Task: estimate the SCAN+rVV10 result for trigonal Te [P3221] (remark: doubtful: the gap is so narrow that the bands may be crossed or inverted).
Answer: calculated E_g^dir 0.080 eV
Experiment gives Te (P3221) a band gap of 0.33 eV (298 K).

Task: estimate the HSE06+D3 result for orthorhombic carbon monoxide [Pnma] (at 2 GPa).
Answer: calculated E_g^dir 6.866 eV

Task: estimate the rev-vdW-DF2 result for monoclinic PbS3 [P21/m] (remark: doubtful: the gap is so narrow that the bands may be crossed or inverted).
Answer: calculated E_g^dir 0.218 eV

Task: estimate the LDA result for BaAl2HfO6 [P4/mmm].
Answer: calculated E_g^dir 2.417 eV

Task: estimate the SCAN result for orthorhombic BiMoN3 [Ama2] (uniaxially strained by +2% along [100]).
Answer: calculated E_g^dir 1.234 eV

Task: estimate the HSE result for hexagonal LiO [P63/mmc] (started as P63/mmc).
Answer: calculated E_g^dir 4.382 eV
Experiment gives it an optical gap of 3.0 eV (powder, 295 K, UV/Vis diffuse reflectance).

Task: estimate the GW (G0W0@PBEsol) result for cyclohexasulfur (sulphur).
Answer: calculated E_g^dir 3.925 eV and optical transition energy (median) 7.937 eV

Q: What does r2SCANh give for monoclinic HfZrMo4O16 [C2]?
A: The calculated E_g^dir is 4.170 eV and the optical transition energy (median) is 8.008 eV.

Q: What does GW (G0W0@r2SCAN) give for rhombohedral mercury(II) iodide [R-3m]?
A: The calculated E_g^dir is 2.121 eV.
Measurements on HgI2 (tetragonal, P42/nmc) find a band gap of 2.13 eV (298 K).

Q: What does SCAN0 give for trigonal silicon(IV) selenide [P-3m1] (-3% strain along [11-20], no Poisson relaxation)?
A: The calculated E_g^dir is 2.848 eV.

Task: estimate the r2SCAN+D3(BJ) result for monoclinic C7H8Cl2O4 [C2] (at 8 GPa).
Answer: calculated E_g^dir 3.851 eV

Q: What does GGA-PBEsol give for monoclinic Zn2WO4 [C2/c]?
A: The calculated E_g^dir is 1.168 eV.

Task: estimate the M08-HX result for tetragonal In4Al2Sb3As3 [P-4m2] (-1.2% isotropic strain within the (001) plane).
Answer: calculated E_g^dir 2.787 eV and optical transition energy (median) 6.576 eV

Task: estimate the HSE06+D3 result for orthorhombic InGaTe3 [Cmc21].
Answer: calculated E_g^dir 1.254 eV

Task: estimate the PBE0 result for monoclinic LuBiO4 [P21/c] (+1% strain along [001], no Poisson relaxation).
Answer: calculated E_g^dir 3.122 eV

Q: What does GGA-PBEsol give for Cu2ZnSiTe2Se2 [Fmm2] (at 8 GPa)?
A: The calculated E_g^dir is 0.327 eV.

Q: What does HSE give for monoclinic K2Ga2As3 [P21/c] (uniaxially strained by +1.5% along [100])?
A: The calculated E_g^dir is 1.764 eV, the hole effective mass (harmonic mean over directions) is 0.388 m_0, the strain energy is 1.230 meV/atom and the applied uniaxial stress (σ > 0 for tension) is 0.985 GPa.

Q: What does HSE give for stannite Cu2ZnSiTe4 [I-42m] (-1.5% uniaxial strain along [110])?
A: The calculated E_g^dir is 1.154 eV.
When unstrained Cu2ZnSiTe4 (stannite, I-42m) is measured, the band gap is 1.47 eV (300 K, direct).

Q: What does LC-ωPBE give for K4LiCuAsBi [Cm]?
A: The calculated E_g^dir is 5.839 eV.

Task: estimate the rev-vdW-DF2 result for α-YDS (uniaxially strained by +0.5% along [001]).
Answer: calculated E_g^dir 4.962 eV

Q: What does r2SCAN+rVV10 give for triclinic C9Fe3O9Te2 [P-1] (at 0.5 GPa)?
A: The calculated E_g^dir is 2.031 eV.

Q: What does HSE give for Cu2HgTiS4 [I-42m]?
A: The calculated E_g^dir is 1.461 eV.

Task: estimate the PBEsol+D3 result for Na2SiAsP [Ima2].
Answer: calculated E_g^dir 1.104 eV

Q: What does HSE12 give for monoclinic Ba2LaNbO6 [C2/m]?
A: The calculated E_g^dir is 5.175 eV.

Task: estimate the r²SCAN result for tetragonal SnPtS4 [P-4m2] (+3% strain along [001], no Poisson relaxation).
Answer: calculated E_g^dir 1.770 eV

Q: What does r2SCAN+rVV10 give for N-Nb2O5 [C2/m] (-3.6% biaxial strain in the (001) plane)?
A: The calculated E_g^dir is 2.634 eV.
As measured, unstrained Nb2O5 (orthorhombic, Pbam) has a band gap of 3.5 eV.

Task: estimate the r²SCAN result for rhombohedral UCdO4 [R-3m] (+4.5% isotropic strain within the (0001) plane).
Answer: calculated E_g^dir 2.339 eV

Task: estimate the GW (G0W0@PBEsol) result for monoclinic Sn4Se3SC4N4F4 [Pm] (-0.75% isotropic strain within the (001) plane).
Answer: calculated E_g^dir 4.181 eV

Q: What does r2SCANh give for trirutile-type MgBi2O6 (+2% isotropic strain within the (001) plane)?
A: The calculated E_g^dir is 0.746 eV.
Experiment gives unstrained MgBi2O6 (P42/mnm) a band gap of 1.8 eV (powder, optical band gap).

Task: estimate the DD-RSH-CAM result for triclinic C2H18CdN2O12S2 [P-1] (+1.6% (001) biaxial strain, out-of-plane dimension fixed).
Answer: calculated E_g^dir 9.887 eV

Task: estimate the DD-PBE0 result for monoclinic GeFBr [C2/m].
Answer: calculated E_g^dir 4.355 eV

Q: What does GGA-PBEsol give for stannite AZTS (at 4.5 GPa)?
A: The calculated E_g^dir is 0.229 eV.